DFT results

formula; space group; case; functional; remark; result; experiment
BaMnZnF6; P312; -; LDA+U; -; largest atomic spin magnetic moment 4.533 μB; -
cesium lutetium oxide (CsLuO2); P6_3/mmc; lattice parameters set to RbLuO2 values; HSE; -; calculated energy gap 4.1 eV; -
copper niobium fluoride (CuNbF6); Fm-3m; -; SCAN+rVV10; -; electron band mass 3.50 m_0; -
I2 K2 Li1 O1 Rb1; I4mm; -; HSE; -; volume per atom 35 Å³/atom; -
Nb-Ru compound Nb2Ru; P4/mmm; -; GGA-PBEsol; -; calculated energy gap 0.0 eV; -
Nb-Rh-Co compound NbRhCo4; F-43m; -; r²SCAN; doubtful; "longitudinal acoustic velocity (polycrystalline average) 5.901 km/s; aggregate shear-wave velocity VS 2.964 km/s; Debye temperature from elastic wave velocities 427.8 K"; -
magnesium zinc telluride (MgZn6Te7); R3m; -; PET-OMat-S (machine-learned potential); -; "Hill shear modulus 17.39 GPa; isotropic Young's modulus in the Voigt–Reuss–Hill (VRH) scheme 45.44 GPa; single-crystal elastic constant C11 66.29 GPa; single-crystal elastic constant C12 27.30 GPa; single-crystal elastic constant C13 22.78 GPa; single-crystal elastic constant C33 74.88 GPa"; -
germanium(IV) oxide; C222_1; -; N12-SX; -; calculated energy gap 5.6 eV; GeO2 (amorphous): optical gap 5.6 eV (absorption edge, fused glass)
La-Rh-Sn compound LaRhSn3; I4mm; -; GGA-PBEsol; -; "single-crystal elastic constant C33 130.8 GPa; single-crystal elastic constant C44 20.11 GPa; polarization-averaged intraband plasma energy 3.423 eV; Drude ħω_p (ab-plane component) 3.401 eV; ħω_p,c 3.468 eV; bulk resistivity × MFP, directional mean 23.73 10⁻¹⁶ Ω m²"; -
zinc-blende strontium monoxide; -; -; r²SCAN; -; maximum phonon frequency at Γ (simulation cell) 423.1 cm-1; -
In1 N2 S1 Zr4; P-6m2; -; SevenNet-0 (machine-learned potential); without LO-TO splitting; top zone-centre optical mode 407 cm-1; -
BaSeI; Immm; -; DFT-LDA; -; calculated energy gap 2.0 eV; -
sodium cerium osmium hydride (NaCeOsH6); F-43m; at p = 8 GPa; HSE; -; largest atomic spin magnetic moment 0.938 μB; -
Mg2 Se3 Sn2 Te1; Cm; -; GW (G0W0@r2SCAN); -; calculated energy gap 0.6 eV; -
In2 S1 Se5 Y2; Cm; -; r2SCAN+D3(BJ)-ATM; -; calculated lowest direct bandgap 0.796 eV; -
NbVRh4Sn2; Cmmm; -; AM05; not the ground state; "DOS within ~0.4 eV of EF 0.786 states/eV per atom; near-EF spin polarization 35.72 %; largest atomic spin magnetic moment 1.454 μB"; -
LuTi2Co3; P4/mmm; -; GGA-PBEsol; -; calculated energy gap 0.0 eV; -
Cd3 Cl3 P1; Pm; -; GGA-PBEsol; -; enthalpy of formation -0.7 eV atom⁻¹; -
lutetium yttrium tantalum oxide (LuYTa2O8); P2; -; HSE; without LO-TO splitting; top zone-centre optical mode 830 cm-1; -
titanium selenide (Ti2Se); P6_3/mmc; -; mBEEF; -; volume per atom 17 Å³/atom; Ti2Se (Pnnm): volume 16.46 Å³/atom (diffraction)
Mn2NiPt9; P-3m1; -; r²SCAN; -; "DOS within ~0.4 eV of EF 0.807 states/eV per atom; near-EF spin polarization -8.97 %; largest atomic spin magnetic moment 4.128 μB; ΔH_mix relative to MnPt3 (Pm-3m) and NiPt3 (Pm-3m) 9.542 meV per atom"; -
Al2 In1 P2 Sb1; Imm2; lattice parameters set to InAl2P2As values; CAM-B3LYP; -; calculated lowest direct bandgap 3.450 eV; -
mercury indium iodide (HgInI); F-43m; -; HSE; -; enthalpy of formation -0.3 eV atom⁻¹; -
Co2GaAl; Fm-3m; -; PBEsol+DMFT; -; calculated energy gap 0.0 eV; -
InGaAl6N8; P3m1; -; PET-MAD-S 1.6 (machine-learned potential); -; "Hill shear modulus 107.2 GPa; isotropic Young's modulus in the Voigt–Reuss–Hill (VRH) scheme 269.2 GPa; single-crystal elastic constant C11 339.4 GPa; single-crystal elastic constant C12 113.6 GPa; single-crystal elastic constant C13 98.03 GPa; single-crystal elastic constant C33 351.2 GPa"; -
Cu1 P1 Se1; Pnma; -; PET-OMAD-S (machine-learned potential); -; enthalpy of formation -0.1 eV atom⁻¹; -
Al5 N2 P3; R3m; lattice parameters set to Al5N2As3 values; r²SCAN; -; "⟨dNN⟩ 2.132 Å; mean distance d_avg of the 4 nearest atoms from the P site 2.342 Å"; -
potassium silver gallium sulfide (KAgGa2S4); I-42m; -; GGA-PBEsol; -; lowest zone-center optical phonon frequency (negative if imaginary) 41.32 cm-1; -
sodium rhodium telluride (NaRhTe2); R-3m; -; GGA-PBEsol; -; volume per atom 25 Å³/atom; -
scandium gallium nitride (Sc7GaN8); P4/mmm; lattice parameters set to Sc7InN8 values; HSE; -; "⟨dNN⟩ 2.218 Å; mean distance d_avg of the 6 nearest atoms from the Ga site 2.223 Å"; -
Ca2CdO3; Immm; -; HSE; doubtful: it includes the strain energy of another functional's geometry; enthalpy of formation -2.1 eV atom⁻¹; -
c-trizirconium tetranitride; I-43d; biaxially strained by +2% in the (001) plane, cell otherwise fixed; Hartree-Fock; -; calculated energy gap 8.7 eV; "unstrained Zr3N4 (cubic Th3P4 type, I-43d): band gap 1.6 eV (direct; spectroscopy combined with theory, soft X-ray spectroscopy)"